Task: estimate the r²SCAN result for cubic Sc$_3$GaN [Pm$\bar{3}$m, No. 221].
Answer: ρ 4.35 g/cc, signed distance to the hull of all other phases (positive above) -83 meV/atom, cohesive energy (E$_{coh}$) 5.23 eV/atom and electronic density of states at the Fermi level N(E$_F$) 0.44 per eV per atom

Task: estimate the HSE06 result for delta-Al(OH)$_3$.
Answer: calculated E$_g$ 7.90 eV

Q: What does r²SCAN give for tetragonal TiPd$_2$ [I4/mmm, No. 139]?
A: The ρ is 9.48 g/cc, the signed distance to the hull of all other phases (positive above) is -6 meV/atom, the cohesive energy (E$_{coh}$) is 4.94 eV/atom and the electronic density of states at the Fermi level N(E$_F$) is 0.65 per eV per atom.

Q: What does r2SCAN, for the best-conducting or the mean polarisation give for orthorhombic CoSbTe [Pmn2$_1$, No. 31]?
A: The photon energy for an interband contribution of 1 to the imaginary permittivity (light polarized along the best-conducting direction or polarization-averaged) is 0.57 eV and the ħω_p of the lowest plasmon (most conductive polarisation or polarisation average) is 18.57 eV.

Q: What does r2SCAN+rVV10 give for orthorhombic CsCu$_2$I$_3$ [Cmcm, No. 63]?
A: The minimum optical vibrational frequency is -34 cm^-1 and the max. Gamma-point phonon frequency (incl. LO/TO splitting) is 157 cm^-1.

Q: What does r2SCAN+rVV10 give for wolframite-type ScTaO4 [P2/c]?
A: The formation energy from the elements is -3.53 eV/atom.

Task: estimate the r²SCAN result for monoclinic K$_2$Nb$_2$Si$_3$O$_{12}$ [C2/c, No. 15].
Answer: formation energy from the elements -2.85 eV/atom

Q: What does the Bethe-Salpeter equation (on r2SCAN's bands) give for AlTaO4 [Pbcn]?
A: The total oscillator strength of the lowest bright exciton is 2.24 per nm³, the ΔE$_{ST}$ is 106.4 meV, the f$_{osc}$ (first bright exciton, optimal polarization) is 6.7 per nm³, the BSE-calculated electron–hole binding energy of the lowest-lying spin-singlet exciton is 0.587 eV, the splitting between the lowest singlet and the lowest bright exciton is 22 meV and the energy of the first non-dark singlet exciton relative to the lowest singlet is 22 meV.

Task: estimate the HSE06+D3 result for monoclinic InSb$_2$Se$_4$Br [C2/m, No. 12].
Answer: calculated min. direct gap 1.63 eV, ρ 6.00 g/cc and signed distance to the hull of all other phases (positive above) -7 meV/atom
In experiments on it, the band gap is 1.35 eV (UV-vis diffuse reflectance).

Q: What does Boltzmann equation in PET-MAD, on a structure that the potential relaxed and DFT didn't give for Rb2Se3 [Cmc21] (temperature: 300)?
A: The wave-like tunneling fraction of κ$_L$ at 300 K from the Boltzmann transport equation with a machine learning potential is 18 %, the four-phonon scattering rate normalized to the total rate for heat-carrying phonons at 300 K (BTE with MLP force constants) is 11 % and the thermal-conductivity-weighted median phonon mean free path at 300 K from the BTE with a machine-learning interatomic potential is 9.3 nm.

Q: What does HSE06 give for orthorhombic AgPtO$_3$ [Cmmm, No. 65]?
A: The net magnetic moment μ is 0.00 μ_B/atom.

Q: What does r2SCAN+rVV10 give for tetragonal InPb$_2$Sn$_2$ [I4/mmm, No. 139]?
A: The ρ is 9.03 g/cc, the cohesive energy (E$_{coh}$) is 3.07 eV/atom and the electronic density of states at the Fermi level N(E$_F$) is 0.486 per eV per atom.

Task: estimate the r2SCAN+D4 result for orthorhombic Sb$_2$O$_2$(SO$_4$) [P2$_1$2$_1$2, No. 18].
Answer: atomic volume 15.1 Å³ per atom

Q: What does a learned potential, quasi-harmonic to first order, on a structure that the potential relaxed and DFT didn't give for tetragonal Zr$_2$CuSb$_3$ [P$\bar{4}$m2, No. 115]?
A: The thermal expansion coefficient along the c axis at 300 K from a machine-learned potential is 5.9 ppm/K.

Task: estimate the r²SCAN result for AgSnSb3Te3 [R3m] (wavelength: 633, thickness: 10).
Answer: minimum plasma energy over polarizations 2.35 eV, ratio of the two largest principal plasma energies (smaller/larger) 0.95, optical reflectivity at a wavelength of 633 nm 81 %, plasmonic FOM (−Re ε/Im ε) at 633 nm 0.98, CIELAB L* 92 and redness (a*) 0.00

Q: What does r²SCAN give for Y3PaC2H4 [P-3m1]?
A: The ρ is 6.39 g/cc, the signed distance to the hull of all other phases (positive above) is -17 meV/atom, the cohesive energy (E$_{coh}$) is 5.06 eV/atom and the electronic density of states at the Fermi level N(E$_F$) is 0.27 per eV per atom.

Task: estimate the HSE06 result for rhombohedral NaBiTi$_2$O$_6$ [R3, No. 146].
Answer: electronic contribution to the dielectric constant 5.32, wavenumber of the lowest optical phonon at the Γ point 80 cm^-1 and max. Gamma-point phonon frequency (incl. LO/TO splitting) 853 cm^-1

Task: estimate the r²SCAN result for hexagonal Li$_4$Be$_2$AlGe [P$\bar{6}$m2, No. 187].
Answer: ρ 1.98 g/cc, cohesive energy (E$_{coh}$) 2.76 eV/atom and electronic density of states at the Fermi level N(E$_F$) 0.184 per eV per atom

Task: estimate the r²SCAN result for trigonal Hf$_2$ZrS$_6$ [P$\bar{3}$1m, No. 162].
Answer: atomic volume 23.7 Å³ per atom

Q: What does HSE06 give for tetragonal La$_2$HgO$_2$S$_2$ [P4$_2$/nmc, No. 137]?
A: The formation energy from the elements is -2.42 eV/atom.

Task: estimate the HSE06 result for trigonal Hg(IO$_3$)$_2$ [P$\bar{3}$, No. 147].
Answer: calculated min. direct gap 3.77 eV

Q: What does r2SCAN with independent particles and vdW-DF3-opt2's gap, where absorption reaches 1 per μm give for rhombohedral PtSnS [R3, No. 146] (remark: by direct transitions alone, 0.32 eV above the indirect gap)?
A: The photon energy at which the absorption coefficient reaches 1 μm⁻¹ is 1.01 eV.

Task: estimate the r²SCAN result for orthorhombic LiTi$_6$Nb$_3$O$_{20}$ [Cmm2, No. 35].
Answer: formation energy from the elements -3.11 eV/atom

Task: estimate the PBEsol, from the optical spectrum result for cubic SrIn [Pm$\bar{3}$m, No. 221] (wavelength: 532, thickness: 10).
Answer: intraband plasma frequency 5.41 eV

Task: estimate the a learned potential, quasi-harmonic to first order, on a structure that the potential relaxed and DFT didn't result for hexagonal Zr$_3$Ti$_2$Ir$_3$N [P6$_3$/mcm, No. 193].
Answer: mean linear thermal expansivity at 300 K calculated with a machine-learned force field (MLFF) 7.6 ppm/K, mean linear thermal expansion coefficient from 300 to 1000 K predicted by a machine-learning potential 8.1 ppm/K, thermodynamic Grüneisen parameter at 300 K computed with a machine-learned interatomic potential 2.01, thermal pressure coefficient αK_T at 300 K (MLIP) 4.81 MPa/K, linear thermal expansion coefficient along the a axis at 300 K from a machine-learning potential 7.2 ppm/K and α$_b$ (300 K, MLIP) 7.2 ppm/K

Task: estimate the r2SCAN+D4 result for Li3Ge4Cl11 [C2].
Answer: ρ 2.60 g/cc and signed distance to the hull of all other phases (positive above) 55 meV/atom

Task: estimate the HSE06 result for trigonal BaSb$_2$O$_6$ [P$\bar{3}$1m, No. 162].
Answer: calculated min. direct gap 5.01 eV, ρ 5.58 g/cc and signed distance to the hull of all other phases (positive above) -181 meV/atom

Task: estimate the an independent-particle absorption spectrum (r2SCAN, shifted to HSE06's gap) result for monoclinic Ba$_8$Ti$_3$SiS$_{16}$ [Cm, No. 8].
Answer: double refraction for 589 nm light 0.012, refractive index at a wavelength of 589 nm 2.33 and calculated blueshift of the optical absorption onset from the electronic band gap 0.12 eV

Task: estimate the r²SCAN result for rhombohedral Zn$_2$SnGeO$_6$ [R3, No. 146].
Answer: average electron effective mass 0.25 m_e

Task: estimate the r²SCAN result for monoclinic NaGeSbO$_5$ [C2/c, No. 15].
Answer: r2SCAN electronic dielectric constant 3.29

Q: What does r²SCAN give for BiVO4 [Pmn21]?
A: The net magnetic moment μ is 0.00 μ_B/atom.

Task: estimate the G0W0 with spin-orbit coupling result for orthorhombic SrCaTi$_2$O$_6$ [Pmc2$_1$, No. 26].
Answer: calculated E$_g$ 4.17 eV